Computed values

compound, space group, system, theory, remark, result, experiment
vacancy-ordered double perovskite SnRb₂Br₆, -, -, r2SCAN, -, formation energy from the elements -1.52 eV/atom, -
Pt₈Zr, "I4/mmm, tetragonal", -, r2SCAN, -, D(E) averaged from about 0.2 eV below to about 0.2 eV above E_F 0.882 states/eV per atom, -
ZnHgBeS₃, "Imm2, orthorhombic", -, PET-OMat-S (machine-learned potential), without LO-TO splitting, ω_max(Γ) 525 cm-1, -
Ba₃STe₂, "P3̄m1, trigonal", -, PBEsol, -, conduction-band effective mass 0.37 m0, -
HfSSe, "P3m1, trigonal", "(0001) in-plane biaxial strain of -2.4%, no out-of-plane cell relaxation", PET-OMat-S+D3(BJ) (machine-learned potential), -, min. optical phonon freq. at Γ (imag. as negative) 24.88 cm-1, -
InGa2NAs2, Imm2, -, r2SCAN+D3(BJ), -, D(E) averaged from about 0.2 eV below to about 0.2 eV above E_F 0.047 states/eV per atom, -
Hf3V2CN4, P3m1, on the lattice of Nb3V2CN4, HLE17, -, calculated E_gap 0.00 eV, -
alpha-CdSO₄, "Pmn2₁, orthorhombic", -, PET-OMAD-S (machine-learned potential), -, volume 12.3 Å³ per atom, volume = 12.12 Å³/atom (diffraction)
Ga₂PN, "P3m1, trigonal", -, PET-OMAD-S (machine-learned potential), -, volume 15.5 Å³ per atom, -
ZnPbSeTe, "R3m, rhombohedral", -, r2SCAN+rVV10, -, conduction-band effective mass 0.49 m0, -
BeCN₂, "I4̄m2, tetragonal", uniaxial strain ∥ [001]: +2%, r2SCAN, doubtful, "lattice thermal conductivity at 300 K, averaged over x, y and z 67.13 W/mK; lattice thermal conductivity in the c direction at 300 K 62.72 W/mK; direction-averaged lattice contribution to the thermal conductivity at 300 K with every element isotopically pure 67.30 W/mK", -
Si₂N₂O, "Cmc2₁, orthorhombic", +1.6% biaxial strain parallel to (100), r2SCAN, -, a-axis lattice constant 8.822 angstrom; unit cell dimension b 5.590 angstrom; unit-cell edge length c 4.934 angstrom; mass density 2.735 g/cm³; mean nearest-neighbour (NN) spacing 1.667 angstrom; min. Si–1NN distance 1.623 angstrom, "Si2N2O (Cmc21): a = 8.843, b = 5.473, c = 4.835 Å (on the paper's own axes); unstrained Si2N2O (sinoite, Cmc21): density = 2.84 g/cm³ (calculated from X-ray cell)"
Hg₂MgO₃, "P3m1, trigonal", -, r2SCAN, -, volume 15.4 Å³ per atom, -
ordered In₀.₄Ga₀.₆As₀.₆Sb₀.₄, "R3m, rhombohedral", -, HSE06, doubtful: it includes the strain energy of another functional's geometry, formation energy from the elements -0.29 eV/atom, -
BaGeF₆, "R3̄, rhombohedral", -, optPBE-vdW, without LO-TO splitting, ω_max(Γ) 575 cm-1, -
FrInSe2, R-3m, -, r2SCAN, -, calculated direct band gap 1.426 eV, -